Calculated properties

Calculations on tetragonal AgCuHgGeS₄ in I4̄ with PBEsol yield a formation energy from the elements of -0.3 eV/atom. Calculations on MoRuCoAl in Pmmm with HSE06 yield a calculated E_gap of 0.0 eV. With HSE06, we obtain for Ga6P3AsSb2 in P3m1 a CBM effective mass of 0.10 mₑ. Calculations on hexagonal ordered Mg₀.₅Cd₀.₅Cl in P6₃/mmc with r2SCAN+rVV10 yield a formation energy from the elements of -1.4 eV/atom. With HSE06, we obtain for orthorhombic Cd₂PbO₄ in Pbam a calculated smallest direct gap of 1.230 eV. With HSE06, we obtain for monoclinic LiC₂Se₂ in C2/m a CBM effective mass of 0.59 mₑ. With LDA, we obtain for tetragonal Fe₇Pb in I4/mmm (remark: doubtful: it includes the strain energy of another functional's geometry) a formation energy from the elements of 0.3 eV/atom. With PBEsol, we obtain for VRhCoNi in Pmmm a minimum optical phonon frequency ω_min at the Γ point (imaginary modes negative) of 151.2 cm-1. Calculations on zinc-blende magnesium telluride (under uniaxial strain of -3% in the [111] direction) with r2SCAN yield a lattice constant a of 6.434 Å, a ρ of 3.792 g/cm3, an average nearest-neighbor distance of 2.770 Å, a shortest Te–neighbor distance in the first coordination shell of 2.770 Å, a first-shell Te bond distance (max.) of 2.792 Å and a mean transverse strain ε_trans of 0.860 %. Experiment gives unstrained MgTe (hexagonal, P63mc) a density of 3.86 g/cm³. Experiment gives unstrained MgTe (zincblende, F-43m) a = 6.42 Å. Calculations on rhombohedral CaInSbSe in R3m with PBEsol yield a bulk elastic modulus of 37 GPa. With PBEsol, we obtain for CrWB4 in P6/mmm a volume of 8 A^3/atom. Calculations on triclinic Sr₄As₂ClBr in P1 with MACE-MPA-0 (machine-learned potential) yield a volume of 33 A^3/atom. With r2SCAN, we obtain for RbMg4P3 in R-3m a CBM effective mass of 0.36 mₑ. With rev-vdW-DF2, we obtain for trigonal Hf₂Sn₃S₄Se₆ in P3m1 a direction-averaged hole mass mh (harmonic mean) of 0.278 mₑ. With vdW-DF2, we obtain for orthorhombic Mg₂Zn₃S₂Se₃ in Imm2 (biaxially strained by -1% in the (010) plane) a direction-averaged hole mass mh (harmonic mean) of 0.486 mₑ. Calculations on trigonal HfZrSe₂Te₂ in P3̄m1 (biaxially strained by +0.5% in the (0001) plane) with r2SCAN+D3(BJ) yield a lattice constant a of 3.891 Å, a unit-cell parameter c of 25.89 Å, a ρ of 6.679 g/cm3, an average nearest-neighbor distance of 2.751 Å, a shortest Te–neighbor distance in the first coordination shell of 2.886 Å and a first-shell Te bond distance (max.) of 2.912 Å. With HSE06, we obtain for rhombohedral MnCr₂TiSe₆ in R3 a net magnetization of 0.1 μB per atom. Calculations on tetragonal Zr₂MoGe₂ in P4/mbm with PET-OMAD-S (machine-learned potential) yield a C44 of 110.4 GPa and a Poisson's ratio (Voigt–Reuss–Hill average) of 0.242. With r2SCAN, we obtain for orthorhombic Y₂TaNb₃Ge₄ in C222 a formation energy from the elements of -0.7 eV/atom. Calculations on rhombohedral CuGaTi₂O₆ in R3 (-3.6% (101̄0) biaxial strain, out-of-plane dimension fixed) with HSE06 yield a calculated smallest direct gap of 2.105 eV. Calculations on rhombohedral TlFeF₆ in R3̄ with PBEsol (remark: doubtful) yield a direction-averaged hole mass mh (harmonic mean) of 1.849 mₑ. Calculations on monoclinic SrSn₂NiF₈ in P2/m with HSE06 yield a calculated E_gap of 3.4 eV. Calculations on orthorhombic MnPt₇ in Cmmm (biaxially strained by +1.5% in the (001) plane) with SevenNet-l3i5 (machine-learned potential) yield a strain energy of 4.148 meV per atom and a mean in-plane normal stress in the tension-positive convention of 2.767 GPa. Calculations on orthorhombic carbon dioxide in Cmce with rVV10 (remark: without LO-TO splitting) yield a highest phonon wavenumber at q = 0 (without LO–TO splitting) of 2294 cm-1. Experimentally, CO2 (alpha-CO2 (cubic), Pa-3) has a highest zone-centre phonon of 2344 cm⁻¹ (film, 65 K, infrared transmission spectroscopy). Calculations on rhombohedral Ga₄In₃P₅As₂ in R3m (biaxially strained by -3% in the (0001) plane) with r2SCAN yield a volume of 22 A^3/atom. With r2SCAN, we obtain for monoclinic IrAuS₄ in P2/m a direction-averaged hole mass mh (harmonic mean) of 0.604 mₑ. With Tersoff (force field), we obtain for tetragonal germanium in P4₃2₁2 (biaxially strained by -0.5% in the (001) plane) a strain energy of 0.364 meV per atom and a mean in-plane normal stress in the tension-positive convention of -0.538 GPa. With PBEsol, we obtain for wolframite-type gallium tantalate a volume of 11 A^3/atom. Calculations on Ag3Bi2 in C2/m with MACE-MPA-0 (machine-learned potential) yield a formation energy from the elements of 0.1 eV/atom. With PBEsol+DMFT, we obtain for Cu2Sb-type manganese aluminum germanide a calculated E_gap of 0.0 eV. Measurements on it find a band gap of 0 eV (metallic, no gap). With MACE-MPA-0 (machine-learned potential), we obtain for orthorhombic Sn₄PbSi₃ in Amm2 (remark: without LO-TO splitting) a highest phonon wavenumber at q = 0 (without LO–TO splitting) of 316 cm-1. Calculations on trigonal Y₃TiAl₂O₉ in P3̄m1 with PBEsol+DMFT yield a maximum PM-phase persistent d-shell moment of 0.860 μB and a max. d-shell μ_inst of 1.376 μB.